Simulation summary

The point defect Sr_Ba (7-fold site) in Ba3AlAs3 (space group Cmce, no. 64) (substitution level 1/12) was studied in GGA-PBEsol, where its energy of substitution equals 0.12 eV.

ordered Ga0.5Al0.5N (010) (space group Cm, no. 8) (6.3 Å slab) was studied in PBE+D3 (remark: doubtful: it includes the strain energy of another functional's geometry), where its surface energy equals 2.33 J/m^2.

Within r²SCAN, the point defect Pb_Hf (site 1 of 4) in Hf4ZrNbN6 (space group P3m1, no. 156) (25% Pb-doped) is found to have a N(E) within ~0.4 eV of EF of 0.276 states/eV per atom.

Experiment gives Mn3As2 (C2/m) a saturation moment per atom of 0.1938 μB (magnetometry). Within GGA-PBEsol, Mn3As2 (space group C2/m, no. 12) is found to have a net magnetic moment μ of 1.13 μ_B/atom.

Within SevenNet-0 (machine-learned potential), SnGeSi2O8 (space group Pm, no. 6) is found to have a K0 of 245 GPa.

Within GGA-PBEsol, the (11-20) surface of Pb3C2Ge (space group P3m1) (4.0 Å film) is found to have a calculated energy band gap of 0.51 eV.

Within GGA-PBE, L10 MnGa (110) (15.3 Å slab) is found to have a surface energy of 1.41 J/m^2.

Measurements on unstrained TiS2 (1T, P-3m1) find a = 3.405, c = 5.699 Å. 1T-TiS2 (+3% biaxial strain in the (0001) plane) was studied in PBE+D3(BJ), where its unit-cell parameter a equals 3.458 angstrom and its lattice constant c equals 5.448 angstrom.

The point defect S_N (next to 2 Hf, 1 Ti and 3 Zr) in HfZr2TiN4 (space group P2/m, no. 10) (12.5% S-doped) was studied in GGA-PBEsol, where its N(E) within ~0.4 eV of EF equals 0.338 states/eV per atom.

The point defect In_Sn (site 1 of 4) in Sn4Ge2SeTe5 (space group P3m1, no. 156) (substitution level 1/12) was studied in r2SCANh (remark: doubtful), where its net μ_spin per cell equals 0.492 μ_B and its maximum spin magnetic moment on a single atom equals 0.052 μ_B.

Within GW (G₀W₀@PBE), Ca4SbAsSe (space group P3m1, no. 156) is found to have a calculated energy band gap of 1.82 eV.

Within LDA, ScHgGaO4 (space group R3m) (remark: doubtful) is found to have a harmonic mean of the directional hole effective masses of 1.439 m_0.